Computed values

SevenNet-0 (machine-learned potential) run on TiMo2Si2C5 (space group R3m) (remark: without LO-TO splitting) finished: highest Γ-point phonon frequency = 803 cm-1
DFT (PBEsol) run on Mg4PbSiO8 (space group F-43m) (remark: without LO-TO splitting) finished: highest Γ-point phonon frequency = 741 cm-1
DFT (PBE) run on Al3GaO6 (space group R3) finished: calculated band gap E_g = 4.55 eV; vs measured: Al3GaO6 (alloy, R-3c): band gap = 7.88 eV (film, XPS energy-loss onset)
HSE06@PBE run on Ag3PS3 (space group R3c) finished: calculated band gap E_g = 2.04 eV
PW91 run on 2H-indium monoarsenide finished: calculated band gap E_g = 0.00 eV; vs measured: InAs (wurtzite, P63mc): band gap = 0.44 eV (nanostructure, 300 K, polarized photocurrent spectroscopy)
r2SCAN meta-GGA run on WMoSe4, ultrathin sheet finished: electron affinity = 3.89 eV
DFT (PBEsol) run on SrCaScTcO6 (space group F-43m) finished: density of states N(E) averaged over approximately E_F ± 0.2 eV = 0.494 states/eV per atom
DFT (PBE) run on InAgO (space group Cmme) (remark: doubtful: it includes the strain energy of another functional's geometry) finished: formation enthalpy = -0.27 eV per atom
rigid-ion Morse (force field) run on MgCu2SiO4 (space group P-3m1), at 6 gigapascals finished: V/N = 10.5 Å^3/atom
PET-MAD-S 1.6 (machine-learned potential) run on BaBrI (space group F-43m) (remark: without LO-TO splitting) finished: highest Γ-point phonon frequency = 93 cm-1
r2SCAN meta-GGA run on LiMn3Fe4O12 (space group Im-3) finished: largest local magnetic moment (spin contribution) = 3.880 μB
DFT (PBE) run on TaNbC2 (space group P-6m2) finished: length of lattice vector a = 3.055 Å, c = 5.755 Å, calculated density = 10.63 g cm⁻³, nearest-neighbor distance averaged over all atoms = 2.274 Å
MACE-MPA-0 (machine-learned potential) run on CoNiCu2 (space group Pmmm) finished: V/N = 11.5 Å^3/atom
SevenNet-0 (machine-learned potential) run on CoTe2 (space group Pa-3) finished: formation enthalpy = -0.21 eV per atom; vs measured: CoTe2 (Pnnm): formation enthalpy = -19.5 kcal/mol (measured at 603-723 K, corrected to 298 K with estimated heat capacity change, emf cell)
r2SCAN meta-GGA run on YPbPI2 (space group P-6m2) (remark: doubtful) finished: directionally averaged hole effective mass (harmonic mean) = 1.262 m0
DFT (PBEsol) run on Hf2Ti2AlN3 (space group P-3m1), +1.5% biaxial strain in the (0001) plane, other dimensions held finished: density of states N(E) averaged over approximately E_F ± 0.4 eV = 0.308 states/eV per atom, strain energy per atom = 8.232 meV per atom, mean biaxial stress (tension positive) = 7.172 GPa